MnFePd3Ni3 (Amm2) (+0.75% uniaxial strain along [010]) was studied in DFT (PBE), where its mean atomic volume equals 13.2 Å^3/atom. SiZrCrN3 (P3m1) was studied in MACE-MPA-0 (machine-learned potential), where its modulus of rigidity (Hill average) equals 82.73 GPa, its isotropic Young's modulus in the Voigt–Reuss–Hill (VRH) scheme equals 216.9 GPa, its C11 equals 292.4 GPa, its C12 equals 182.3 GPa, its C13 equals 119.7 GPa and its C33 equals 299.6 GPa. Within PET-OMat-S (machine-learned potential), delafossite copper scandium oxide (R-3m) is found to have a mean atomic volume of 13.1 Å^3/atom. Experiment gives it a volume of 12.75 Å³/atom (diffraction). AgSb2Au (Cmmm) (at 3 GPa) was studied in DFT-LDA, where its length of lattice vector a equals 3.054 Å, its lattice constant b equals 5.535 Å, its length of lattice vector c equals 9.854 Å, its volumetric mass density equals 10.93 g/cm³, its average nearest-neighbor distance ⟨d_NN⟩ equals 2.893 Å and its min. Au–1NN distance equals 2.888 Å. A sheet of molybdenum(IV) telluride was studied in revPBE, where its computed E_g (direct) equals 0.977 eV. Within LAK, AgLi7O4 (Cm) (remark: doubtful) is found to have a harmonic average of the effective mass of holes over crystal directions of 4.572 m₀. Mg2HgIn2Bi (Pm) was studied in DFT (PBEsol), where its E_f equals -0.11 eV atom⁻¹. Within DFT (PBEsol), RuCo2NiSi8 (C2/m) (+1% biaxial strain in the (100) plane) is found to have a density of electronic states g(E) within roughly 0.4 eV on either side of the Fermi level of 0.369 states/eV per atom, an E_strained − E_unstrained of 2.247 meV atom⁻¹ and a ⟨σ_∥⟩ (tension positive) of 2.869 GPa.